DFT results

In the lab, unstrained Ni4B3 (C2/c) shows a volume of 8.52 Å³/atom (diffraction). monoclinic Ni4B3 (C2/c) ((001)-plane biaxial strain: +1%) was studied in MACE-MPA-0 (machine-learned potential), where its mean atomic volume equals 9 Å³/atom.